Fe1 Mo1 Ti6 [Pm-3] was studied in v2-sregTM, where its density of states N(E) averaged over approximately EF ± 0.4 eV equals 1.710 states/eV per atom.
Within PBEsol, ordered Mg0.5Cd0.5At2 [I-4] (3 + 3 superlattice) is found to have a formation energy per atom of -0.76 eV atom⁻¹.
Sb1 Se1 Te1 [C2/m] was studied in WC (remark: doubtful: the gap is so narrow that the bands may be inverted), where its electron band mass equals 0.15 mₑ.
Y4AgAuMg2 [P4/mmm] (1 + 1 superlattice) was studied in MS-PBEl, where its density of states N(E) averaged over approximately EF ± 0.4 eV equals 0.862 states/eV per atom.
S4 Sn1 Ti1 [Imma] (1 + 1 superlattice) was studied in TPSSh, where its calculated Eg equals 0.63 eV.
Within PET-OMat-S (machine-learned potential), Mo1 Ni4 V1 [Pmmn] (2 + 2 superlattice) is found to have a bulk modulus K of 212 GPa.
Within rev-vdW-DF2, Al2 Br1 Cl1 S1 Se1 [Pm] (1 + 1 superlattice) is found to have an electron band mass of 0.29 mₑ.
Within PBEsol, B3 Cr1 Nb1 [Amm2] (1 + 1 superlattice) is found to have a density of states N(E) averaged over approximately EF ± 0.4 eV of 0.488 states/eV per atom, a spin polarization near EF of 9.80 % and a maximum spin magnetic moment on a single atom of 1.124 Bohr magnetons.
ordered Zr0.5Ti0.5Si2 [C2/m] (2 + 2 superlattice) was studied in r²SCAN, where its Ti–neighbour distance averaged over the 10 closest atoms equals 2.718 Å and its Zr–neighbour distance averaged over the 10 closest atoms equals 2.768 Å.
Within PBEsol, Nb3 S1 [Pm-3n] is found to have a formation energy per atom of -0.28 eV atom⁻¹.
Experimentally, C1 Ni3 (R-3c) has a formation enthalpy of 9 kcal/mol, or 0.098 eV/atom (298 K). C1 Ni3 [P6322] was studied in r2SCAN-L (remark: doubtful: it includes the strain energy of another functional's geometry), where its formation energy per atom equals 0.04 eV atom⁻¹.
Al2 Mg2 Si1 [P2/m] was studied in r²SCAN, where its formation energy per atom equals 0.09 eV atom⁻¹.
When Al1 Fe3 (Fm-3m) is measured, the band gap is 0 eV (metallic, no gap). Al1 Fe3 [Pm-3n] was studied in LDA, where its calculated Eg equals 0.00 eV.
Experiment gives TaN (P63/mmc) a volume of 9.89 Å³/atom (diffraction). Within PBEsol, TaN [P63/mmc] is found to have a volume per atom of 10.4 A^3/atom.
Within PBEsol, NiPtZn6 [P4/nmm] (2 + 2 superlattice) is found to have a reflectivity at 589 nm of 56.83 %, a real part of the complex refractive index at 589 nm of 3.675, an imaginary refractive index (589 nm) of 3.492, a real part of the complex refractive index at 193 nm of 1.070 and an imaginary refractive index (193 nm) of 1.963.
Cs2 Ni1 Rh1 S4 [P2/c] (2 + 2 superlattice) was studied in PBEsol, where its magnetic moment equals 0.12 μ_B/atom.
Al2 Co2 Ga2 Mn1 [P4mm] (1 + 1 superlattice) was studied in PET-OMat-S (machine-learned potential), where its volume per atom equals 13.4 A^3/atom.
Ag2 Al3 Cu1 Mo2 [P4mm] was studied in EAM (force field), where its elastic stiffness constant C44 equals 44.17 GPa, its highest Γ-point phonon frequency of the simulation cell equals 268.3 cm⁻¹, its ν_VRH equals 0.353, its longitudinal acoustic velocity (polycrystalline average) equals 4.447 km s⁻¹, its transverse acoustic velocity vT in polycrystalline form equals 2.121 km s⁻¹ and its Debye temperature from elastic constants equals 279.1 K.
Within MACE-MPA-0 (machine-learned potential), Ag2 Ga1 [Cmcm] is found to have a formation energy per atom of -0.03 eV atom⁻¹.
Within r2SCAN+SOC, Ca4Pt4ZnCd [Pmmm] (1 + 1 superlattice) is found to have a density of states N(E) averaged over approximately EF ± 0.4 eV of 0.369 states/eV per atom.
Ni6 Pd1 Pt1 [P-3m1] (2 + 2 superlattice) was studied in PET-OMat-S (machine-learned potential), where its formation energy per atom equals 0.00 eV atom⁻¹.
Cr1 Fe1 Ni8 [P4/m] (1 + 1 superlattice) was studied in MS0 (remark: doubtful: it includes the strain energy of another functional's geometry), where its formation energy per atom equals 0.02 eV atom⁻¹.
Within HSE06, CaMgGeSiN4 [I-4] (1 + 1 superlattice) is found to have a calculated Eg of 4.38 eV.
In experiments on Ce1 Cu1 Si1 (P63/mmc), the saturation moment per atom is 0.4 μB (powder, 4.2 K, magnetization to 35 T extrapolated to zero field). Ce1 Cu1 Si1 [P63/mmc] was studied in TASK, where its magnetic moment equals 0.34 μ_B/atom.
Within PBEsol, As1 Cs2 Cu3 K1 P1 [R3m] (remark: doubtful) is found to have an electron band mass of 0.67 mₑ.
ordered Ba0.5Sr0.5O2 [P-1] (2 + 2 superlattice) was studied in r²SCAN (remark: doubtful: two programs disagree under PBEsol), where its volume per atom equals 15.5 A^3/atom.
Hf1 N1 Zr1 [P2/m] was studied in LDA (remark: doubtful: it includes the strain energy of another functional's geometry), where its formation energy per atom equals -1.44 eV atom⁻¹.
Within PBEsol, Au1 Pd1 Ti1 [Cmme] (2 + 2 superlattice) is found to have a formation energy per atom of -0.59 eV atom⁻¹.
Within r²SCAN, a free-standing 2D crystal of H1 I1 Se1 Zr1 (two layers, turned 180°, Se over H) is found to have a calculated minimum direct energy gap of 0.571 eV.
AlGaSe2Te [R3m] was studied in PET-OMAD-S+D3(BJ) (machine-learned potential), where its formation energy per atom equals -0.50 eV atom⁻¹.
Within PBEsol, Ag1 Au1 [Pmma] (3 + 3 superlattice) is found to have a bulk modulus K of 143 GPa.
Within r2SCAN-L, HfV2P [Cmcm] (remark: doubtful: it includes the strain energy of another functional's geometry) is found to have a formation energy per atom of -0.79 eV atom⁻¹.